Computed values

CaZrMn2Co2 (space group Imm2), +2% biaxial strain in the (001) plane / PBEsol / average volume per atom 15 Å^3/atom
TiSi2 (space group Fm-3m) / LDA / average volume per atom 17 Å^3/atom [measured: TiSi2 (Fddd): volume = 14.14 Å³/atom (diffraction)]